Calculated properties

When Ta₂ReB₂ (P4/mbm, no. 127) is calculated with r²SCAN, the volume per atom is 12 Å³ per atom.

When Ba₂₃Sr₈ScO₃₂ (P4/mmm, no. 123) is calculated with r²SCAN0, the volume per atom is 20 Å³ per atom.

When RhBe₁₆Sn₇Ge₈As₃₂ (P4̄, no. 81) is calculated with r²SCAN, the volume per atom is 21 Å³ per atom.

When LiTaTeO₆ (R3, no. 146) is calculated with HSE06, the volume per atom is 11 Å³ per atom.

We ran r²SCAN+rVV10 on LaBi₃Te₆ (R3m, no. 160) and found that its volume per atom is 36 Å³ per atom.

We ran r²SCAN+rVV10 on Sc₄SeS₂ (R3̄m, no. 166) and found that its volume per atom is 20 Å³ per atom.

When Gd3Y13O24 (P1) is calculated with r²SCAN, the volume per atom is 15 Å³ per atom.

When ZrCoIn (Pmma, no. 51) is calculated with r²SCAN+rVV10, the volume per atom is 18 Å³ per atom.

When Ba₂BN₂Br (R3̄m, no. 166) is calculated with r²SCAN+rVV10, the volume per atom is 25 Å³ per atom.

We ran HSE06 on Mg₂SnF₆ (P3̄1m, no. 162) and found that its volume per atom is 14 Å³ per atom.

We ran r²SCAN on quadruple perovskite YCu₃Fe₄O₁₂ (Im3̄, no. 204) and found that its volume per atom is 10 Å³ per atom. Measurements on it find a volume of 9.76 Å³/atom (300 K, diffraction).

We ran r²SCAN on TaNbO₄ (C2/m, no. 12) and found that its volume per atom is 12 Å³ per atom.

We ran r²SCAN on MgNi2-type ZrFe₂ and found that its volume per atom is 15 Å³ per atom. In the lab, ZrFe2 (Fd-3m) shows a volume of 14.83 Å³/atom (diffraction).

When CrMn₂B₄ (Immm, no. 71) is calculated with r²SCAN, the volume per atom is 8 Å³ per atom.

When Cu2CdSnTeSe3 (Cm) is calculated with r²SCAN, the volume per atom is 26 Å³ per atom.

We ran r²SCAN on TlNO₃-III and found that its volume per atom is 15 Å³ per atom. As measured, it has a volume of 15.61 Å³/atom (300 K, diffraction).

We ran r²SCAN+U+rVV10 on alpha-Fe₂O₃ and found that its volume per atom is 10 Å³ per atom. Experiment gives Fe2O3 (R-3c) a volume of 10.06 Å³/atom (diffraction).

When Ce₂NBr (R3̄m, no. 166) is calculated with r²SCAN, the volume per atom is 22 Å³ per atom.

When Cr2SiB2 (Cmmm) is calculated with r²SCAN, the volume per atom is 9 Å³ per atom.

We ran r²SCAN on Ni₆SnTe₂ (I4mm, no. 107) and found that its volume per atom is 15 Å³ per atom.

When Mg₂IrCu₃ (R3̄m, no. 166) is calculated with PBEsol, the volume per atom is 14 Å³ per atom.

We ran r²SCAN on Zr2Al (I4/mcm) and found that its volume per atom is 21 Å³ per atom.

We ran r²SCAN+rVV10 on Sc₆GeSe₅ (C2/m, no. 12) and found that its volume per atom is 20 Å³ per atom.

We ran r²SCAN+rVV10 on CaPb₂Br₆ (R3̄m, no. 166) and found that its volume per atom is 34 Å³ per atom.